DFT results

| Crystal | Symmetry | System | Method | Remark | Result | measured |
|---|---|---|---|---|---|---|
| TlPbI3 | Pm-3m | - | DFT-r2SCAN | - | formation energy -0.75 eV/atom | - |
| cadmium manganese telluride (CdMnTe₂) | P3̄m1 | - | PET-OMat-S (machine-learned potential) | - | volume 26.8 Å³/atom | - |
| scandium lead niobium oxide (ScPb₂NbO₆) | Pmm2 | uniaxial ε_[010] = +1.5%, ε_⊥ = 0 | DFT-r2SCAN | - | energy relative to the unstrained cell 1.846 meV/atom; uniaxial stress, positive in tension 3.246 GPa | - |
| MnSe | I-4m2 | -3.6% biaxial strain in the (110) plane | revPBE | - | calculated band gap 1.30 eV | unstrained MnSe (NaCl type, Fm-3m): band gap 2.5 eV |
| iron scandium oxide (FeScO₃) | R32 | using the FeGaO₃ cell parameters | DFT-PBEsol | - | shear modulus (Hill average) 82.90 GPa; Young's modulus (Hill average) 223.8 GPa; largest spin moment on one atom 3.228 μB | unstrained FeScO3 (R3c): ordered moment 3.71 μB (for Fe, roughly, at 5 K) |
| K₄Li₂AsP | Amm2 | (001) plane strained biaxially by +3%, remaining dimensions unchanged | DFT-PBE | - | mean distance to the nearest neighbour 2.949 Å; shortest distance from Li to its first shell of neighbours 2.413 Å; longest distance from Li to its first shell of neighbours 2.512 Å | - |
| manganese platinum nickel nitride (Mn₆PtNiN₂) | P4/mmm | +2.4% equibiaxial strain in (001) | RPBE | - | density of states within about 0.2 eV of the Fermi level 1.260 states/eV per atom | - |
| lanthanum vanadium germanide (LaVGe₄) | F222 | - | WC | - | density of states within about 0.2 eV of the Fermi level 0.663 states/eV per atom; spin polarisation near the Fermi level -13.36 %; largest spin moment on one atom 0.793 μB | - |
| Hf2Ti5N7 | C2/m | C2/m order with 48% unlike pairs | WC | doubtful: it includes the strain energy of another functional's geometry | formation energy -1.91 eV/atom | - |
| Zn6S2Se3Te | P3m1 | +4.5% shear strain between [0001] and [1-100] | MACE-MPA-0 (machine-learned potential) | - | energy relative to the unstrained cell 2.937 meV/atom; shear stress 0.892 GPa | - |
| SnSi₄C₅ | I4̄m2 | - | PBEsol+D3 | - | formation energy 0.02 eV/atom | - |
| Ga₈Se₇S | Cm | +1.5% shear deformation between [100] and [010] | PBE+D3(BJ) | - | calculated smallest direct gap 0.853 eV | - |
| hexagonal Na3Sb | P63/mmc | - | DFT-r2SCAN | - | volume 29.1 Å³/atom | volume 29.48 Å³/atom (diffraction) |
| zirconium diselenide | - | two-dimensional (2D) nanosheet | DFT-r2SCAN | - | ionization energy 6.02 eV | - |
| WTaO4 | I-4m2 | at 12 GPa | DFT-PBEsol | - | calculated band gap 0.00 eV | - |
| silver gold chloride (Ag₃AuCl₄) | P4̄3m | - | PET-OMat-S (machine-learned potential) | without LO-TO splitting | highest zone-center phonon frequency 194 cm-1 | - |
| PZT 50/50 | I4/m | (001) plane strained biaxially by +2.4%, remaining dimensions unchanged | DFT-PBEsol | - | energy relative to the unstrained cell 16.58 meV/atom; mean in-plane stress, positive in tension 8.219 GPa | - |
| CaIrO3 | Cmcm | +1% biaxial strain in the (001) plane | DFT-PBE | - | longest distance from Ca to its first shell of neighbours 2.534 Å; strain normal to the (001) plane -0.557 % | - |
| potassium tantalum bismuth oxide (K₂TaBiO₆) | P4/mmm | external pressure of 4 GPa | revTPSS | doubtful | density of states within about 0.2 eV of the Fermi level 0.082 states/eV per atom | - |
| L12 NbRh₃ | - | - | DFT-r2SCAN | - | volume 14.4 Å³/atom | volume 14.34 Å³/atom (diffraction) |
| α-SnO | P4/nmm | +0.5% biaxial strain in the (001) plane | PBE+D3(BJ) | - | volume 17.6 Å³/atom | unstrained SnO (P4/nmm): volume 17.46 Å³/atom (diffraction) |
| zinc blende SiGe | - | - | DFT-r2SCAN | - | volume 21.3 Å³/atom | - |
| CdVN2 | R-3m | on the lattice of MnVN2 | DFT-r2SCAN | - | mean Fermi velocity 1.943 10⁵ m/s; largest spin moment on one atom 0.991 μB | - |
| lanthanum silver oxide (LaAgO₂) | P6₃/mmc | - | BLYP | - | static dielectric constant 12.6 | - |